Calculated properties

Calculations on Cd2Zn3S4Se [R3m] with PET-OMat-S+D3(BJ) (machine-learned potential) yield a G_VRH of 22.86 GPa, a VRH Young's modulus of 61.31 GPa, an elastic stiffness c11 of 94.41 GPa, an elastic stiffness c12 of 49.87 GPa, an elastic stiffness c13 of 43.25 GPa and an elastic stiffness c33 of 118.9 GPa. Calculations on Nb3CN2 [Immm, no. 71] with PET-MAD-S 1.6 (machine-learned potential) yield a G_VRH of 116.2 GPa and a VRH Young's modulus of 305.5 GPa. Calculations on Ti2HgSn [Pmmm, no. 47] with PET-OMat-S (machine-learned potential) yield a G_VRH of 35.74 GPa, a VRH Young's modulus of 95.88 GPa and a Hill-averaged Poisson ratio of 0.341. With PET-MAD-S 1.6 (machine-learned potential), we obtain for AlGa3P4 [P-43m, no. 215] a G_VRH of 48.82 GPa, a VRH Young's modulus of 121.4 GPa, a highest phonon frequency at q = 0 for the cell used in the calculation of 423.5 cm⁻¹, an energy relative to the composition-weighted average of GaP and AlP in their F-43m forms of 1.391 meV per atom, a Hill-averaged Poisson ratio of 0.243 and a Vickers hardness predicted by an empirical model of 7.371 GPa. With MACE-MPA-0 (machine-learned potential), we obtain for Hf3CN2 [P2/m, no. 10] a G_VRH of 178.7 GPa, a VRH Young's modulus of 444.9 GPa and a Hill-averaged Poisson ratio of 0.245. Calculations on Lu4ScGaAl2O12 [R3, no. 146] with MACE-MPA-0 (machine-learned potential) yield a G_VRH of 81.01 GPa, a VRH Young's modulus of 211.2 GPa, an elastic stiffness c11 of 313.6 GPa, an elastic stiffness c12 of 147.3 GPa, an elastic stiffness c13 of 113.5 GPa and an elastic stiffness c33 of 252.6 GPa. With MEAM (force field), we obtain for CoNi2 [P-3m1, no. 164] a G_VRH of 92.67 GPa, a VRH Young's modulus of 242.3 GPa, an elastic stiffness c11 of 346.2 GPa, an elastic stiffness c12 of 140.4 GPa, an elastic stiffness c13 of 136.7 GPa and an elastic stiffness c33 of 364.7 GPa. Calculations on VNiSi [F-43m] with PET-OMat-S (machine-learned potential) yield a G_VRH of 72.48 GPa, a VRH Young's modulus of 188.6 GPa, an elastic stiffness c11 of 237.9 GPa, an elastic stiffness c12 of 118.4 GPa and an elastic stiffness c44 of 82.46 GPa. Calculations on NaInS2 [R-3m, no. 166] with r2SCAN+D4 yield a G_VRH of 34.35 GPa, a VRH Young's modulus of 85.24 GPa, an elastic stiffness c11 of 117.3 GPa, an elastic stiffness c12 of 39.66 GPa, an elastic stiffness c13 of 27.30 GPa and an elastic stiffness c33 of 81.44 GPa. Calculations on ferroelectric lithium tantalate with DFT-PBEsol yield a G_VRH of 88.41 GPa, a VRH Young's modulus of 217.3 GPa, an elastic stiffness c11 of 238.7 GPa, an elastic stiffness c12 of 57.86 GPa, an elastic stiffness c13 of 87.14 GPa and an elastic stiffness c33 of 269.5 GPa. Measurements on LiTaO3 (R3c) find a shear modulus of 92.02 GPa (trigonal, 298 K, Hill average of measured adiabatic single-crystal elastic constants), a Young's modulus of 200 GPa (approximate value), a C11 of 233 GPa (single crystal, 298 K, constant field), a C12 of 46.43 GPa (296 K, ultrasonic velocities), a C13 of 79 GPa and a C33 of 275 GPa (trigonal, single crystal, constant electric field). Calculations on Pd3Ru2PtSi3 [Amm2] with MACE-MPA-0 (machine-learned potential) yield a G_VRH of 61.16 GPa, a VRH Young's modulus of 165.9 GPa, a highest phonon frequency at q = 0 for the cell used in the calculation of 344.2 cm⁻¹, a Hill-averaged Poisson ratio of 0.356, a speed of sound (longitudinal, polycrystalline) of 5.129 km/s and a transverse acoustic velocity vT in polycrystalline form of 2.424 km/s. Calculations on B4As3N [P-43m, no. 215] with GFN1-xTB (tight binding) yield a G_VRH of 148.8 GPa, a VRH Young's modulus of 351.4 GPa, an energy relative to the composition-weighted average of BAs and BN in their F-43m forms of 403.0 meV per atom, a Hill-averaged Poisson ratio of 0.181, a Vickers hardness predicted by an empirical model of 22.46 GPa and a speed of sound (longitudinal, polycrystalline) of 8.575 km/s.